Simulation summary

CaMg4Zr (space group P-6m2) / GGA-PBE / V/N: 25 Å^3/atom
diamond cubic tin / GFN1-xTB (tight binding) / V/N: 34 Å^3/atom; vs expt.: volume 34.19 Å³/atom (diffraction)
GeSi2O6 (space group C2) / PET-OMAD-S (machine-learned potential) / V/N: 13 Å^3/atom
RuCoNiSi6 (space group Imm2) / GGA-PBE / V/N: 14 Å^3/atom
Ba2ZrTiO6 (space group Amm2), +3% isotropic strain within the (001) plane / GGA-PBEsol / V/N: 15 Å^3/atom
La2FeAlO6 (space group R-3) / GGA-PBEsol / V/N: 11 Å^3/atom
MoOSe (space group P4/nmm) / r²SCAN / V/N: 16 Å^3/atom
spinel zinc indate, ε_[111] = +1%, uniaxial / GGA-PBE / V/N: 13 Å^3/atom